Simulation summary

## MnFePt₃Ni₃ in P4mm
DFT-PBE results
theoretical band gap E_g: 0.00 eV

## InGa₂B₂As₅ in I4̄m2, lattice parameters set to InGa₂B₂P₅ values
PBE0 results
theoretical min. direct gap: 1.493 eV

## Bi₃SbTe₆ in R3m
HSEsol results
theoretical band gap E_g: 0.39 eV

## AlB₃N₂P₂ in R3m
MACE-MPA-0 (machine-learned potential) results
formation energy: -0.51 eV per atom

## Pd₇Al₂Ga₂ in P6̄m2
MACE-MPA-0 (machine-learned potential) results
second-order elastic constant C44: 4.85 GPa

## BeZnSTe in Cm, +0.8% equibiaxial strain in (001)
MACE-MPA-0 (machine-learned potential) results
total energy per atom referenced to zero strain: 0.776 meV atom⁻¹
⟨σ_∥⟩ (tension positive): 0.731 GPa

## ordered In₀.₇₅Ga₀.₁₂₅Al₀.₁₂₅N in P3m1
HSE06@PBE results
theoretical band gap E_g: 1.42 eV

## TaOSe in Cmmm
SevenNet-0 (machine-learned potential) results
compression modulus: 145 GPa

## PbSnF4 in C2221, +2% biaxial strain in the (010) plane
DFT-r2SCAN results
length of lattice vector a: 7.252 Å
cell length b: 7.208 Å
cell parameter along the c axis: 8.347 Å
ρ_calc: 6.118 g cm⁻³
mean distance to the closest neighbouring atom: 2.201 Å
shortest Sn–neighbor distance in the first coordination shell: 2.102 Å
measured: unstrained PbSnF4 (tetragonal, P4/nmm): density = 6.57 g/cm³ (X-ray density)

## HfTa2NbC4 in Cm
PET-MAD-S 1.6 (machine-learned potential) results
remark: without LO-TO splitting
highest optical phonon frequency at Γ: 649 cm^-1

## W₂MoReS₈ in Pm
PBE+D3(BJ) results
formation energy: -0.74 eV per atom

## ordered In₀.₅Ga₀.₅P₀.₅Sb₀.₅ in R3m, under uniaxial strain of +2.25% in the [0001] direction
DFT-PBEsol results
electronic density of states near the Fermi level (within about 0.2 eV): 0.177 states/eV per atom
average Fermi velocity: 4.030 10⁵ m/s
total energy per atom referenced to zero strain: 3.675 meV atom⁻¹
σ_uniaxial (tensile > 0): 1.955 GPa

## Mg10TlGa in C2
PET-MAD-S 1.6 (machine-learned potential) results
compression modulus: 37 GPa

## LiAgFe₂O₄ in P2/m
DFT-PBE results
remark: doubtful
electronic density of states near the Fermi level (within about 0.2 eV): 0.584 states/eV per atom
spin polarisation of the electronic states near the Fermi level: -9.86 %

## NaGaSSe in P-6m2
PBE+D3(BJ) results
remark: without LO-TO splitting
highest optical phonon frequency at Γ: 363 cm^-1

## K₃NaFeCl₆ in R3̄m
DFT-PBEsol results
formation energy: -1.57 eV per atom

## HfPtS₄ in P2/m, under uniaxial strain of +0.8% in the [001] direction
rev-vdW-DF2 results
theoretical band gap E_g: 0.67 eV

## Hf4ZrW3C8 in Cm
SevenNet-0 (machine-learned potential) results
mean atomic volume: 11.8 Å^3/atom

## ordered Ge₀.₂₅Si₀.₇₅O₂ in Immm
PET-OMat-S (machine-learned potential) results
mean atomic volume: 8.5 Å^3/atom

## MoVS₄ in P6̄m2, +2% equibiaxial strain in (0001)
PBE+D3(BJ) results
length of lattice vector a: 3.206 Å
cell parameter along the c axis: 11.74 Å
ρ_calc: 4.372 g cm⁻³
mean distance to the closest neighbouring atom: 2.385 Å
shortest V–neighbor distance in the first coordination shell: 2.360 Å
maximum first-shell V–neighbour separation r_max: 2.360 Å

## W₂MoO₉ in P4/mmm, external pressure of 10 GPa
DFT-PBE results
length of lattice vector a: 3.778 Å
cell parameter along the c axis: 11.33 Å
ρ_calc: 6.237 g cm⁻³
mean distance to the closest neighbouring atom: 1.887 Å
shortest O–neighbor distance in the first coordination shell: 1.881 Å
maximum first-shell O–neighbour separation r_max: 1.894 Å

## BaAl₂B₂O₇ in R32, +1.5% equibiaxial strain in (0001)
HSE06@PBE results
theoretical band gap E_g: 6.39 eV
measured: unstrained BaAl2B2O7 (R32): optical gap = 6.19 eV

## wurtzite cadmium monosulfide
HSE03 results
theoretical band gap E_g: 2.07 eV
measured: band gap = 2.42 eV (bulk)

## Au₂Ag₃Pd₃ in P4mm
EAM (force field) results
compression modulus: 143 GPa